{"compound": "Sc2SBr2", "space_group": "R-3m, No. 166", "method": "r²SCAN+D4", "shear modulus [GPa]": 15, "Young's modulus [GPa]": 39}
{"compound": "Bi2O5B (101) surface", "space_group": "Cmc21, No. 36", "method": "r²SCAN+rVV10", "surface energy [J/m2]": 0.64}
{"compound": "Ga2Cu2Te3Se (11-1) surface", "space_group": "C2, No. 5", "method": "r²SCAN+rVV10", "surface energy [J/m2]": 0.50}
{"compound": "Ta2ZrB4", "space_group": "Immm, No. 71", "system": "compare: mixture", "method": "PBEsol against the same mixture relaxed again", "energy in PBEsol above the mixture of its competing phases [meV per atom]": 21}
{"compound": "AlCd2AgO4", "space_group": "I-42m, No. 121", "method": "r²SCAN", "net magnetic moment [μB/atom]": 0.00}
{"compound": "IrCa2Sr", "space_group": "Cmcm, No. 63", "method": "the Boltzmann equation for a metal (on r²SCAN's electron-phonon coupling, with PBEsol's spin-orbit correction)", "mean free path of electrons at 300 K in r2SCAN, with any correction for spin-orbit coupling [nm]": 8.9, "phonon-limited resistivity at 300 K in r2SCAN, with any correction for spin-orbit coupling [μΩ cm]": 32.78, "resistivity at 300 K of a square wire 8 nm wide in r2SCAN, with any correction for spin-orbit coupling [μΩ cm]": 52.9, "Drude lifetime of the electrons at 300 K in r2SCAN, with any correction for spin-orbit coupling [fs]": 20.2, "ratio of the highest to the lowest resistivity by direction": 1.26, "phonon-limited resistivity at 300 K along the best direction [μΩ cm]": 28.98}
{"compound": "RbCaCO3F", "space_group": "P-62m, No. 189", "method": "r²SCAN", "bulk modulus [GPa]": 55}
{"compound": "Ti13Na7O26", "space_group": "P-1, No. 2", "method": "r²SCAN", "shear modulus [GPa]": 58, "Young's modulus [GPa]": 144}
{"compound": "Ga4GeSb2Se", "space_group": "I-42m, No. 121", "method": "strained cells' levels (r²SCAN, without spin-orbit coupling)", "holes' deformation potential [eV]": 1.8}
{"compound": "Sc5Sn3", "space_group": "P63/mcm", "experiment": "volume = 22.85 Å³/atom (diffraction)", "method": "r²SCAN", "volume [Å³/atom]": 23.4}
{"compound": "FeMnB2", "space_group": "Amm2, No. 38", "method": "r²SCAN", "ratio of the second-greatest to the greatest of the three principal plasma energies": 0.94, "share of sunlight that a flat surface absorbs [%]": 44, "transmittance of daylight through a film 10 nm thick [%]": 24, "plasmonic quality −ε1/ε2 at 633 nm": 0.00, "reflectance at 633 nm [%]": 54, "contrast of the reflectance between polarisations at 633 nm [points]": 9}
{"compound": "NbCa3O6", "space_group": "Cmc21, No. 36", "method": "r²SCAN", "formation energy [eV/atom]": -2.93}
{"compound": "TiPb3O5", "space_group": "Pmmn, No. 59", "method": "r²SCAN", "shear modulus [GPa]": 23, "Young's modulus [GPa]": 59}
{"compound": "SrBaNBr", "space_group": "R3m, No. 160", "method": "G0W0 from r²SCAN", "electrons' onset of fast impact ionisation by G0W0 [eV]": 5.44, "calculated band gap by G0W0, as the ionisation rates use it [eV]": 2.86, "holes' onset of fast impact ionisation by G0W0 [eV]": 10.5, "lifetime of electrons 15 eV above the conduction bottom by G0W0 [fs]": 0.64}
{"compound": "zinc blende Ge0.5Si0.5", "method": "AMSET without the carriers' screening of phonons (r²SCAN's bands fitted to HSE06's, with spin-orbit coupling)", "Seebeck coefficient with 10¹⁹ electrons per cm³ at 600 K by AMSET [μV/K]": -411, "rate at which polar phonons scatter electrons in the pure crystal at 600 K [per ps]": 0, "share of polar phonons in the pure crystal's scattering of electrons at 600 K [%]": 0.00}
{"compound": "Sn2ZnMgAs4", "space_group": "I-4, No. 82", "method": "HSE", "calculated least direct gap [eV]": 0.98}